Simulation summary

Q: What does PET-OMAD-S (machine-learned potential) give for CsKPb2Br6 [P4/mmm]?
A: The average volume per atom is 40.3 Å³/atom.

Q: What does PET-OMat-S (machine-learned potential) give for beta-silicon nitride [P6_3/m] (+0.75% (0001) biaxial strain)?
A: The average volume per atom is 10.7 Å³/atom.
In experiments on unstrained Si3N4 (P63/m), the volume is 10.39 Å³/atom (150 K, diffraction).

Q: What does SevenNet-l3i5 (machine-learned potential) give for PZO [Pnma]?
A: The average volume per atom is 14.6 Å³/atom.
As measured, PbZrO3 (Pbam) has a volume of 14.25 Å³/atom (300 K, diffraction).

Task: estimate the PET-OMat-S (machine-learned potential) result for AlB2-type BaGa2.
Answer: average volume per atom 29.5 Å³/atom

Q: What does MACE-MPA-0 (machine-learned potential) give for HfWO4 [P2_1/c]?
A: The average volume per atom is 12.6 Å³/atom.

Q: What does DFT-PBEsol give for orthorhombic platinum silicide [Pnma] (uniaxial strain ε = +1% along [010])?
A: The average volume per atom is 14.9 Å³/atom.
As measured, unstrained PtSi (Pnma) has a volume of 14.79 Å³/atom (diffraction).

Task: estimate the DFT-PBE result for Ta2ZnSn [Pmmm].
Answer: average volume per atom 18.2 Å³/atom

Task: estimate the DFT-PBEsol result for BaPd5 [P6/mmm].
Answer: average volume per atom 18.7 Å³/atom